| crystal | symmetry | experimental value | theory | average volume per atom [A^3/atom] |
|---|---|---|---|---|
| Rb5Li6B11O22 | C2 | volume 12.34 Å³/atom (153 K, diffraction) | revPBE+D3 | 12.6 |
| B19 TiPd | - | TiPd (Pm-3m): volume 16.08 Å³/atom (diffraction) | r2SCAN | 15.7 |
| Ba2GdInSe5 | Cmc21 | volume 29.57 Å³/atom (153 K, diffraction) | optB88-vdW | 30.3 |
| D022 titanium trialuminide | - | - | PBEsol | 15.6 |
| Magnéli phase tetratitanium heptaoxide | - | volume 10.57 Å³/atom (diffraction) | rVV10 | 10.8 |
| rhombohedral Zn2In2S5 | #160 | volume 22.00 Å³/atom (diffraction) | r2SCAN | 22.1 |
| cubic uranium trialuminide | #221 | volume 19.23 Å³/atom (diffraction) | r2SCANh | 19.7 |
| m-lithium zirconium oxide | - | - | r2SCAN+D4 | 10.0 |
| LiZnN | F-43m | volume 9.67 Å³/atom (diffraction) | optB86b-vdW | 9.7 |
| pyrochlore yttrium dititanate | #227 | volume 11.70 Å³/atom (293 K, diffraction) | HSE06 | 11.6 |
| tetragonal Cr5Ge3 | #140 | - | r2SCAN+D4 | 14.9 |
| orthorhombic CsGdZnTe3 | #63 | volume 35.98 Å³/atom (153 K, diffraction) | PBEsol | 35.4 |
| rhombohedral lithium nitrate | #167 | - | revPBE+D3 | 9.8 |
| spinel zinc thiochromite | #227 | volume 17.72 Å³/atom (diffraction) | revTPSS | 17.7 |
| rutile iron difluoride | - | volume 12.17 Å³/atom (diffraction) | rev-vdW-DF2 | 12.2 |
| TiNiSb | F-43m | volume 16.87 Å³/atom (diffraction) | LAK | 18.0 |
| monoclinic BiCdO2Cl | #11 | volume 18.65 Å³/atom (293 K, diffraction) | rVV10 | 19.6 |
| hexagonal Zr5Ge3 | #193 | - | revPBE+D3 | 19.0 |
| tetragonal stannic fluoride | #139 | volume 13.01 Å³/atom (diffraction) | r2SCAN | 13.1 |
| tetragonal yttrium chromate(V) | #141 | volume 13.17 Å³/atom (diffraction) | revPBE | 13.8 |
| monoclinic BiVO2(SeO3)2 | #14 | volume 13.71 Å³/atom (293 K, diffraction) | MS2 | 13.9 |
| LuCo3 | R-3m | - | revPBE+D3 | 13.5 |
| tetragonal dimercury difluoride | #139 | volume 18.25 Å³/atom (diffraction) | BEEF-vdW | 22.2 |
| orthorhombic BaSn2S5 | #56 | volume 25.21 Å³/atom (293 K, diffraction) | HSE06+D3 | 24.2 |
| zinc telluride | - | volume 28.08 Å³/atom (diffraction) | HSEsol | 28.0 |
| antifluorite dipotassium selenide | #225 | volume 37.69 Å³/atom (diffraction) | optB86b-vdW | 37.1 |
| marcasite-type chromium diantimonide | - | volume 22.59 Å³/atom (diffraction) | vdW-DF2 | 26.1 |
| kotoite-type trimagnesium diborate | - | volume 9.29 Å³/atom (diffraction) | HSE06 | 9.3 |
| sulvanite Cu3VS4 | P-43m | volume 19.59 Å³/atom (diffraction) | vdW-DF2 | 21.8 |
| B2 RuAl | Pm-3m | volume 13.39 Å³/atom (diffraction) | RPBE | 13.8 |
| LaIn3 | Pm-3m | - | r2SCAN | 27.1 |
| orthorhombic ScSI | #59 | - | PBE0 | 32.9 |